| crystal | symmetry | system | method | remark | result | observed |
|---|---|---|---|---|---|---|
| MoTeSe | - | isolated sheet | r²SCAN | - | energy of formation -0.5 eV/atom | - |
| Si8CGe7 | C2 | +0.75% equibiaxial strain in (001) | GFN1-xTB (tight binding) | doubtful | mean electron mass 0.22 m_e | - |
| Al4P3As | Pm | - | LDA | doubtful | mean electron mass 0.32 m_e | - |
| Al2InN3 | Cc | -2.25% biaxial (001) strain at constant perpendicular cell length | PBEsol | - | mean distance to the nearest neighbour 1.898 Å; shortest distance from In to its first shell of neighbours 2.102 Å; longest distance from In to its first shell of neighbours 2.130 Å | - |
| rocksalt SnTe | - | -1.5% equibiaxial strain in (001) | SevenNet-0 (machine-learned potential) | - | energy relative to the unstrained cell 5.871 meV/atom; mean in-plane stress, positive in tension -1.880 GPa | - |
| Co2GeSi | P21 | -1.5% uniaxial strain along [100] | r²SCAN | - | volume 11 Å³/atom | - |
| alpha-MoB2 | P6/mmm | -2% equibiaxial strain in (0001) | PET-OMAD-S (machine-learned potential) | - | volume 8 Å³/atom | unstrained MoB2 (P6/mmm): volume = 8.14 Å³/atom (diffraction) |
| TiZrSr2O6 | P4mm | - | PBE | - | energy of formation -3.2 eV/atom | - |
| cubic La2O3 | Ia-3 | - | r2SCAN+D3(BJ) | without LO-TO splitting | top optical phonon 518 cm-1 | La2O3 (P-3m1): highest zone-centre phonon = 408 cm⁻¹ (single crystal, Raman spectroscopy) |
| rock-salt LiCl | Fm-3m | - | PBE0@PBE | - | calculated band gap 8.6 eV | band gap = 9.5 eV (approximate, exciton absorption not clearly separated, optical absorption) |
| B20 NiSi | P213 | - | PBE | - | volume 12 Å³/atom | NiSi (Pnma): volume = 12.15 Å³/atom (diffraction) |
| zincblende BP | - | - | GW (G0W0 from PBE) | - | calculated smallest direct gap 4.263 eV | BP (F-43m): smallest direct gap = 4.25 eV (film, photo- and electroreflectance) |
| Al3InP2Sb2 | Pm | - | PBE+D3 | doubtful: it includes the strain energy of another functional's geometry | energy of formation -0.3 eV/atom | - |
| In2GeSiO7 | Cm | - | PBE | - | shortest distance from O to its first shell of neighbours 1.621 Å; longest distance from O to its first shell of neighbours 1.772 Å | - |
| rocksalt PbTe | Fm-3m | -1.2% axial strain in the [001] direction | GFN1-xTB (tight binding) | - | energy relative to the unstrained cell 4.530 meV/atom; uniaxial stress, positive in tension -4.109 GPa | - |
| Ni5CoFeMn | Pmm2 | +1% biaxial (001) strain at constant perpendicular cell length | MACE-MPA-0 (machine-learned potential) | - | energy relative to the unstrained cell 2.831 meV/atom; mean in-plane stress, positive in tension 3.910 GPa | - |
| ZnCdSeS | Pmm2 | - | MACE-MPA-0 (machine-learned potential) | - | volume 25 Å³/atom | - |
| Sn2Rb2H5Br | P4/mmm | P = 4 GPa | PBE | - | change in volume -14.76 % | - |
| Pt3Rh6Mn3B5 | P-62m | - | PBE | - | net moment 0.8 μB/atom | - |
| PbSi5Ge4C2 | Cm | - | PBEsol | - | density of states within about 0.4 eV of the Fermi level 0.130 states/eV per atom | - |
| Ti | P6/mmm | - | PET-MAD-S 1.6 (machine-learned potential) | - | energy relative to the hcp structure -21.62 meV/atom | - |
| SnMgO2 | Pm | - | HSE06@PBE | - | calculated band gap 2.5 eV | - |
| RuPbO3 | Pm-3m | - | WC | - | calculated band gap 0.0 eV | - |
| cubic TiBaO3 | - | - | PBE | - | volume 13 Å³/atom | volume = 12.87 Å³/atom (diffraction) |